Computed values

When alpha-GeTe (R3m) ((112̄0) biaxial strain, ε = +0.8%) is calculated with GGA-PBEsol, the lowest optical phonon at the zone centre (negative if imaginary) is 79.27 cm⁻¹. When CuS (P42/mmc) (+1% biaxial strain in the (001) plane) is calculated with PET-MAD-S 1.6 (machine-learned potential), the energy relative to the unstrained cell is 1.185 meV/atom and the mean in-plane stress, positive in tension is 1.028 GPa. We ran WC on rock-salt HfN (Fm-3m) and found that its elastic constant C44 is 122.1 GPa, its Poisson's ratio (Hill average) is 0.256, its longitudinal speed of sound in a polycrystal is 5.983 km/s, its transverse speed of sound in a polycrystal is 3.426 km/s and its elastic Debye temperature is 502.8 K. When HfN (Fm-3m) is measured, the C44 is 150 GPa (295 K, neutron scattering), the Poisson's ratio is 0.25 (cubic) and the Debye temperature is 291 K (NaCl type, 298 K, diffraction, X-ray Debye-Waller factors). When Bi5SbSe2Te7 (P3m1) is calculated with GFN1-xTB (tight binding), the volume is 29 Å³ per atom. We ran GGA-PBEsol on a sheet of HfZrP2I2 (remark: doubtful) and found that its mean electron mass is 0.85 electron masses. We ran GGA-PBE on cubic perovskite CaO₃V and found that its volume is 11 Å³ per atom. When Co2AgAl2 (I4/mmm) is calculated with GGA-PBE, the density is 6.840 g/cm³, the mean distance to the nearest neighbour is 2.534 Å, the lattice constant a is 2.859 Å and the mean distance from the Ag site to its 14 nearest neighbours is 2.952 Å. When HfTi3Si4 (Pm) (Pm order with 30% unlike pairs) is calculated with GGA-PBE, the volume is 16 Å³ per atom. We ran GGA-PBEsol on In2Ga2AlP5 (C222) (remark: doubtful: it relaxed to a cell whose proportions differ from the given one's by over 8%) and found that its hole mass (harmonic mean over directions) is 0.212 m_e and its energy relative to the Imm2 order is 0.342 meV/atom. We ran PET-OMat-S+D3(BJ) (machine-learned potential) on Al₃B₃N₈Sc₂ (Pm) and found that its lowest optical phonon at the zone centre (negative if imaginary) is -307.1 cm⁻¹. When beta-GaSe (P63/mmc) (-1.5% biaxial strain in the (0001) plane) is calculated with GGA-PBE, the computed smallest direct gap is 1.164 eV. Experiment gives unstrained GaSe (P63/mmc) a smallest direct gap of 1.97 eV (powder, diffuse reflectance). We ran r²SCAN+rVV10 on C₃N₅Nb₈ (Amm2) and found that its density of states within about 0.4 eV of the Fermi level is 0.402 states/eV per atom.